Computed values

Q: What does DFT (PBEsol) give for tetragonal GaAl₂P₂As (#119) (biaxial ε_∥ = +4.5%, (001) plane)?
A: The volume is 22.0 Å3/atom.

Task: estimate the PET-OMAD-S (machine-learned potential) result for cubic Mn (#225).
Answer: volume 10.4 Å3/atom
In experiments on Mn (I-43m), the volume is 12.20 Å³/atom (diffraction).

Task: estimate the SevenNet-l3i5 (machine-learned potential) result for tetragonal MnCo₅Pt₂ (#139).
Answer: formation energy -0.07 eV per atom

Task: estimate the DFT (PBEsol) result for rhombohedral Cs₂K₂BeSb₂ (#166).
Answer: hole effective mass (harmonic mean over directions) 1.257 m₀, second-order elastic constant C11 19.64 GPa, second-order elastic constant C12 8.30 GPa, second-order elastic constant C13 6.73 GPa and second-order elastic constant C33 31.62 GPa

Q: What does PET-OMAD-S (machine-learned potential) give for orthorhombic Li₂GeSSe₂ (#36)?
A: The formation energy is -0.80 eV per atom.

Q: What does hybrid DFT (HSE06) give for hexagonal KIF₂ (#194) (biaxial ε_∥ = -1.5%, (101̄0) plane)?
A: The computed bandgap is 3.05 eV.

Task: estimate the hybrid DFT (HSE06) result for HfZrO4 (Pmmn).
Answer: computed direct gap E_g,dir 5.905 eV

Q: What does r2SCAN+rVV10 give for Ca10CuAg (I4/mmm) (+1.2% biaxial strain in the (110) plane)?
A: The computed bandgap is 0.00 eV.

Task: estimate the PET-OMAD-S (machine-learned potential) result for trigonal InGaPAs (#156) (biaxial ε_∥ = -1.6%, (101̄0) plane).
Answer: lowest zone-center optical phonon frequency (negative if imaginary) 31.08 cm-1

Task: estimate the DFT (r2SCAN) result for trigonal InB₅Sb₆ (#156).
Answer: density 5.917 g/cm3, mean NN distance 2.318 Å, unit-cell parameter a 3.640 Å, unit cell dimension c 22.00 Å and ⟨d⟩ from the B site to its 4 NNs 2.256 Å

Task: estimate the DFT-LDA result for trigonal HfSnPtS₆ (#156).
Answer: m_e* 0.49 m₀

Task: estimate the MACE-MPA-0 (machine-learned potential) result for orthorhombic YPtNi (#74) (remark: without LO-TO splitting).
Answer: highest optical phonon frequency at Γ 232 cm-1